Calculated properties

When hexagonal FeInO3 is calculated with r2SCANh, the volume per atom is 11.7 Å³/atom. Experiment gives it a volume of 11.67 Å³/atom (296 K, diffraction).
When ZrCo4In [F-43m] is calculated with r2SCAN, the volume per atom is 14.0 Å³/atom.
When GeNb2O7 [I4/mcm] is calculated with r2SCAN+rVV10, the volume per atom is 13.0 Å³/atom.
We ran r2SCAN on BaHgGe2O6 [P-1] and found that its volume per atom is 15.2 Å³/atom.
When LuVBi2 [C2/m] is calculated with r2SCAN+rVV10, the volume per atom is 26.1 Å³/atom.
We ran r2SCAN on In2Ge3N4 [P21/m] and found that its volume per atom is 15.4 Å³/atom.
We ran r2SCAN on YbNi3 [R-3m] and found that its volume per atom is 13.8 Å³/atom.
We ran r2SCAN+rVV10 on Ta3Al3Bi4 [Cm] and found that its volume per atom is 24.1 Å³/atom.
When Sc2GeSe5 [P1] is calculated with r2SCAN+rVV10, the volume per atom is 24.8 Å³/atom.
When Ni2FeF7 [C2/c] is calculated with r2SCAN+U, the volume per atom is 11.3 Å³/atom.
When V4SiO10 [P42/m] is calculated with r2SCAN+U, the volume per atom is 9.4 Å³/atom.
When Zr(HPO4)F2 [P-1] is calculated with r2SCAN+rVV10, the volume per atom is 11.6 Å³/atom.
When Ba2MoSnAs4 [Pnnm] is calculated with r2SCAN, the volume per atom is 32.6 Å³/atom.
We ran r2SCAN on InSi3N5 [Cc] and found that its volume per atom is 11.4 Å³/atom.
We ran r2SCAN on CuHfVO5 [P-3m1] and found that its volume per atom is 16.9 Å³/atom.
We ran r2SCAN+U on Ba11Fe6O8(AsO4)8 [C2/m] and found that its volume per atom is 16.2 Å³/atom.